Simulation summary

PBE+D3(BJ) gives ordered Ga0.5Al1.5O3 in No. 146 (biaxial ε_∥ = +1.5%, (11-20) plane) a calculated direct band gap of 4.587 eV. Measurements on Ga0.5Al1.5O3 (alloy, R-3c) find a band gap of 7.88 eV (film, XPS energy-loss onset).
GW (G0W0@LDA) gives zincblende ZnS (under biaxial strain of +2% in the (001) plane, other dimensions fixed) a calculated direct band gap of 3.143 eV. In experiments on unstrained ZnS (cubic, F-43m), the band gap is 3.68 eV (298 K).
RPBE predicts that anti-Ruddlesden-Popper Ca4Sb2O in No. 139 has a calculated direct band gap of 1.353 eV.
PBE+D3(BJ) predicts that ZnCdSeTe in No. 25 (uniaxial ε_[010] = +2%, ε_⊥ = 0) has a calculated direct band gap of 0.566 eV.
HSE06@PBE predicts that α-quartz SiO2 in P3221 (-1.5% biaxial strain in the (0001) plane, other dimensions held) has a calculated direct band gap of 7.901 eV. In experiments on unstrained SiO2 (P42/mnm), the optical gap is 8.75 eV (single crystal, 290 K, optical absorption threshold).
HSE06+D3(BJ) gives SrIBr in No. 129 (at a pressure of 1.5 GPa) a calculated direct band gap of 4.132 eV. In the lab, SrIBr (Pnma) at ambient pressure shows an optical gap of 5.7 eV (78 K).
GW (G0W0@PBE) predicts that ordered In0.5Al0.5N in No. 122 (biaxial ε_∥ = +3.6%, (001) plane) has a calculated direct band gap of 2.050 eV. Measurements on In0.5Al0.5N (alloy, wurtzite, P63mc) find an optical gap of 2.56 eV (film, sputtered on sapphire, degenerate n-type 10^20-10^21 cm-3, Burstein-Moss shifted).
LDA predicts that Li2TaNbS6 in R3 has a calculated direct band gap of 0.863 eV.
PBE0@PBE gives Ga4P2SbAs in No. 8 a calculated direct band gap of 1.478 eV.
HSE06@PBE gives a sheet of WO2 a calculated direct band gap of 2.608 eV.
HSE06 gives LiCu7O4 in No. 12 a calculated direct band gap of 2.436 eV.
HSE06 gives Sn3S2Se4 in No. 164 (P-3m1-ordered, unlike-pair fraction 17%) a calculated direct band gap of 1.538 eV.
rSCAN gives SnGeSi4 in No. 156 a calculated direct band gap of 0.577 eV.
r2SCAN gives In2AlAs3 in No. 156 a calculated direct band gap of 0.696 eV.
HSE06@PBE gives SrHfSi3O9 in P-6c2 a calculated direct band gap of 6.779 eV.
HSE06@PBE predicts that ordered Mg0.375Cd0.625O in No. 6 has a calculated direct band gap of 1.933 eV.
PBE0@PBE gives CsHgSbSe3 in Cmc21 (-2% biaxial strain in the (100) plane) a calculated direct band gap of 2.372 eV. Measurements on unstrained CsHgSbSe3 (Cmcm) find a band gap of 1.6 eV (powder, diffuse reflectance).
HSE06 gives Cu2InAlO4 in No. 164 (under biaxial strain of +3% in the (10-10) plane, other dimensions fixed) a calculated direct band gap of 3.024 eV.
PBE gives InGaAl4N6 in No. 8 a calculated direct band gap of 2.482 eV.
GW (G0W0@LDA) gives ordered ZnS0.5Se0.5 in No. 115 (biaxial ε_∥ = +1.5%, (001) plane) a calculated direct band gap of 2.237 eV.
HSE06@PBE gives ordered Mg0.5Zn0.5S in No. 115 a calculated direct band gap of 3.784 eV.
r2SCAN predicts that Ba3B2As4 in No. 19 has a calculated direct band gap of 1.693 eV.
PBE gives K4SbNbO6 in No. 143 a calculated direct band gap of 2.893 eV.
HSE06 gives HfSiO4 in No. 115 a calculated direct band gap of 4.004 eV.
PBEsol gives Ca2ZrTiO6 in No. 38 a calculated direct band gap of 3.263 eV.
r2SCAN predicts that Cs2PbZnBr6 in No. 123 has a calculated direct band gap of 2.437 eV.
PBEsol gives zincblende GaN in No. 216 (at a pressure of 8 GPa) a calculated direct band gap of 1.977 eV. Experiment gives GaN (zincblende, F-43m) at ambient pressure a band gap of 3.3 eV (low temperature).
PBE+D3(BJ) gives PbSnP2 in No. 160 a calculated direct band gap of 0.734 eV.
HSE06@PBE predicts that ZrO2 in No. 137 (+3% [001] uniaxial strain) has a calculated direct band gap of 6.255 eV. Experimentally, ZrO2 (tetragonal, P42/nmc) has a smallest direct gap of 5.87 eV (film, nanostructure, 5 nm layers in Al2O3 nanolaminate, Al2O3 absorption subtracted, optical transmission and reflection).
PBE gives HfGeSi2O8 in No. 47 (uniaxial ε_[100] = +3.6%, ε_⊥ = 0) a calculated direct band gap of 1.384 eV.
GW (G0W0@PBE) gives rutile TiO2 in P42/mnm a calculated direct band gap of 3.267 eV. When it is measured, the smallest direct gap is 3.2 eV (rutile).
r2SCANh gives LuScSi2Se7 in C2 (at 8 GPa) a calculated direct band gap of 2.006 eV.